Simulation summary

Crystal & Space group & Case & Theory & Remark & Result & experiment \\
\hline
rock salt SrO & - & - & r²SCAN & - & calculated electronic band gap 3.80 eV & band gap 5.7 eV \\
Tc$_3$Al/a-SiO$_2$ gate stack & - & - & r2SCAN with HSE06 band edges & a learned potential made the glass; doubtful & p-type Schottky barrier 5.01 eV & - \\
SiO$_2$(101) [P4$_1$2$_1$2] on hexagonal MoSe$_2$(0001) & - & - & r2SCAN+rVV10 & - & work of separation (WoS) 0.345 J/m²; shortest interatomic distance across the interface 2.60 Å; interfacial dipole 1.95 eV & - \\
cubic ZnSe(111)B on trigonal SrZn$_2$P$_2$(0001), coincidence cell 2 & - & - & r2SCAN+rVV10 & - & work of separation (WoS) 1.02 J/m²; shortest interatomic distance across the interface 2.23 Å; interfacial dipole -0.692 eV & - \\
hexagonal BaAgSb(10$\bar{1}$0) on a trirutile-type MgTa$_2$O$_6$(100) substrate & - & - & r2SCAN+rVV10 with HSE06 band edges & - & valence band step from the substrate to the film 4.66 eV; conduction band step from the substrate to the film 0.571 eV & - \\
GaAs/Al$_{0.5}$Ga$_{0.5}$As$_{0.9375}$P$_{0.0625}$ heterostructure, (001) orientation, at the in-plane lattice constant of GaAs & - & - & HSE06 + SOC & - & conduction band step from the first layer to the second layer 0.329 eV; valence band step from the second layer to the first layer 0.317 eV; calculated bandgap of the first layer 1.30 eV; calculated bandgap of the second layer 1.95 eV & - \\
Fm-3m Ag(111) on C2/c GdNbO4(22-1), fit 4 & - & - & r2SCAN+rVV10 with HSE06 band edges & this method failed a lab check: a barrier's change between two metals on one substrate; 4f levels left out & n-type Schottky barrier 1.40 eV; p-type Schottky barrier 3.79 eV & - \\
orthorhombic GeSe(100) on a trigonal Pr$_2$O$_3$(0001) substrate, coincidence cell 2 & - & - & r2SCAN+rVV10 with HSE06 band edges & 4f levels left out & valence band step from the substrate to the film 2.34 eV; conduction band step from the substrate to the film -1.53 eV & - \\
MnFeGa intermetallic & P6$_3$/mmc, hexagonal & (11$\bar{2}$4) facet & r²SCAN & - & work function Φ 4.29 eV & - \\
trigonal La$_2$O$_3$(0001) on a monoclinic HgCdO$_2$(11$\bar{1}$) substrate & - & - & r2SCAN+rVV10 with HSE06 band edges & - & valence band step from the substrate to the film -0.101 eV; conduction band step from the substrate to the film 3.32 eV & - \\
tetragonal ZnSnP$_2$(110) on a hexagonal Si$_3$N$_4$(10$\bar{1}$0) substrate & - & - & r2SCAN+rVV10 with HSE06 band edges & - & valence band step from the substrate to the film 1.57 eV; conduction band step from the substrate to the film -2.50 eV & - \\
hexagonal Zr(10$\bar{1}$0) on fcc Cu(100), coincidence cell 4 & - & - & r2SCAN+rVV10 & - & work of separation (WoS) 3.43 J/m²; shortest interatomic distance across the interface 2.59 Å; work function of the film minus that of the substrate -0.896 eV & - \\